Calculated properties

Compound; Symmetry; Case; Theory; Remark; Result; experiment
TiRh2Al(100) slab; I4/mmm; 8.2 Å thick; r2SCAN+rVV10; -; surface energy 2.6 J/m²; -
AgAlS2; Pna21; -; HISS; -; calculated band gap 3.9 eV; AgAlS2 (I-42d): band gap 3.13 eV (single crystal, room-temperature gap)
TaPd2; Immm; (100) surface, 5.7 Å film; rev-vdW-DF2; doubtful: it includes the strain energy of another functional's geometry; surface energy 2.6 J/m²; -
BaTiF6 (barium fluorotitanate); R-3m; (11-20) face, 3.7 Å thick; HISS+SOC; doubtful: it includes the strain energy of another functional's geometry; surface energy 0.2 J/m²; -
CaMgS2O8; P-3m1; -; PBEsol+D3; -; formation energy per atom -2.2 eV per atom; -
TaNb3As2P2; Cm; -; PET-MAD-S 1.6 (machine-learned potential); -; "aggregate shear-wave velocity V_S 3.404 km s⁻¹; Debye temperature Θ_D from the average sound velocity 440.3 K"; -
Hf2TaAu(110) slab; P4/mmm; 11.8 Å thick; WC; doubtful: it includes the strain energy of another functional's geometry; surface energy 2.0 J/m²; -
BaAg5Zn2; Immm; (010) surface, 7.6 Å film; WC; doubtful: it includes the strain energy of another functional's geometry; surface energy 1.0 J/m²; -
La2PdCu3Sn4; C222; bismuth-for-tin substitution (site 2 of 3), 1 of 12 replaced; SevenNet-0 (machine-learned potential); -; substitutional energy 0.4 eV; -
MoOBr4; I4; neutral bromine interstitial, 30-atom simulation cell; HSE; -; "calculated maximum bandgap in the neighbourhood of the Fermi energy 0.377 eV; calculated energy separation between the highest filled and lowest empty states 0.365 eV; total spin magnetic moment of the cell 1 Bohr magnetons; highest spin moment of any atom 0.453 Bohr magnetons"; -
ThRh2B2C; I4/mmm; -; GGA-PBEsol; -; "C33 358.4 GPa; C44 41.66 GPa; Poisson's ratio (Voigt–Reuss–Hill average) 0.361; longitudinal sound velocity v_l (polycrystalline) 5.648 km s⁻¹; aggregate shear-wave velocity V_S 2.636 km s⁻¹; Debye temperature Θ_D from the average sound velocity 381.0 K"; -
Sc2ZrAl5(100) slab; I4/mmm; 10.2 Å thick; HSE; -; work function φ 3.8 eV; -